We ran EAM (force field) on Ti$_5$Mo$_4$Fe [P4/mmm, #123] and found that its volume is 16.0 Å^3/atom.

We ran PET-MAD-S 1.6+D3(BJ) (machine-learned potential) on CsLiZrF6 [P312] and found that its volume is 18.2 Å^3/atom.

We ran PET-OMAD-S (machine-learned potential) on Ti$_2$CuAl$_2$ [R3m, #160] (+1% uniaxial strain along [0001]) and found that its volume is 15.4 Å^3/atom.

When murdochite-type Mg$_6$MnO$_8$ (-1% uniaxial strain along [001]) is calculated with PET-OMat-S (machine-learned potential), the volume is 10.1 Å^3/atom.

We ran DFT-HSE06 on CaPtPdGe$_2$ [I$\bar{4}$m2, #119] and found that its volume is 18.9 Å^3/atom.

When CClN [I4mm, #107] (at 1.5 GPa) is calculated with r2SCAN+D3(BJ), the volume is 20.0 Å^3/atom. When CClN (Pmmn) at ambient pressure is measured, the volume is 21.63 Å³/atom (diffraction).

We ran vdW-DF2 on TiZr$_3$S$_6$Se$_2$ [R$\bar{3}$m, #166] and found that its volume is 25.2 Å^3/atom.

We ran Stillinger-Weber (force field) on Hg3Zn3Se4Te2 [P3m1] (-1.5% uniaxial strain along [0001]) and found that its volume is 27.0 Å^3/atom.

We ran HSEsol+SOC on Pb$_3$MgO [Pm$\bar{3}$m, #221] and found that its volume is 24.0 Å^3/atom.

When Cd$_5$MgS$_5$Te [P3m1, #156] is calculated with DFT-HSE06, the volume is 26.5 Å^3/atom.

When Hf$_3$S$_2$Se$_2$Te$_2$ [P3m1, #156] is calculated with rev-vdW-DF2, the volume is 25.5 Å^3/atom.

When B2PN [Amm2] is calculated with rev-vdW-DF2, the volume is 12.2 Å^3/atom.

When NaRuS$_2$ [P$\bar{3}$m1, #164] is calculated with DFT-PBEsol, the volume is 17.5 Å^3/atom.

We ran MACE-MPA-0 (machine-learned potential) on Ru$_2$NiAl$_2$ [I4mm, #107] and found that its volume is 13.0 Å^3/atom.

We ran rev-vdW-DF2 on Pb$_5$GeO$_8$ [P$\bar{1}$, #2] and found that its volume is 16.4 Å^3/atom.

When YCu$_7$O$_{12}$ [Im$\bar{3}$, #204] is calculated with MACE-MPA-0 (machine-learned potential), the volume is 9.9 Å^3/atom.

We ran DFT-PBEsol on CrRu$_2$Ir$_6$ [C2/m, #12] (+1.6% biaxial strain in the (001) plane) and found that its volume is 13.9 Å^3/atom.

We ran AM05 on zinc-blende SnGe and found that its volume is 28.9 Å^3/atom.

When W2Pb2S5Se3 [P3m1] (at 2 GPa) is calculated with r2SCAN+rVV10, the volume is 21.2 Å^3/atom.

We ran DFT-PBEsol on Ag$_3$In$_2$ [Fddd, #70] and found that its volume is 19.4 Å^3/atom.

When VW$_3$S$_4$Te$_4$ [Pm, #6] is calculated with rev-vdW-DF2, the volume is 21.7 Å^3/atom.

We ran DFT-HSE06 on β-ZrSi (-1% uniaxial strain along [001]) and found that its volume is 17.4 Å^3/atom. As measured, unstrained ZrSi (Cmcm) has a volume of 17.49 Å³/atom (diffraction).

We ran SevenNet-l3i5 (machine-learned potential) on GaAl$_3$N$_4$ [Imm2, #44] and found that its volume is 10.3 Å^3/atom.

When Sr$_2$HgAsSb [Cmc2$_1$, #36] (-0.5% biaxial strain in the (001) plane) is calculated with BEEF-vdW, the volume is 32.5 Å^3/atom.

When FeSi-type CrGe is calculated with DFT-PBEsol, the volume is 13.0 Å^3/atom.

When Sr2SnP2 [Immm] is calculated with DFT-r2SCAN, the volume is 25.8 Å^3/atom.

When FePSe [Immm, #71] is calculated with PET-OMat-S (machine-learned potential), the volume is 15.0 Å^3/atom.

When BaScB$_2$O$_6$ [R$\bar{3}$, #148] (+1% uniaxial strain along [1-100]) is calculated with DFT-r2SCAN, the volume is 13.2 Å^3/atom.

We ran r2SCAN+D3(BJ) on AlTeF [P-1] and found that its volume is 22.6 Å^3/atom.

We ran MACE-MPA-0 (machine-learned potential) on HfTiFe$_3$Sb$_2$ [P1, #1] and found that its volume is 15.7 Å^3/atom.

When Li$_2$MnSiSe$_4$ [I$\bar{4}$2m, #121] (+2.25% biaxial strain in the (001) plane) is calculated with DFT-r2SCAN, the volume is 23.5 Å^3/atom.

When C$_3$H$_6$CrN$_2$O$_6$ [P2$_1$/m, #11] (-1.5% biaxial strain in the (001) plane) is calculated with rVV10 (remark: doubtful: the cell isn't fully relaxed), the volume is 10.0 Å^3/atom.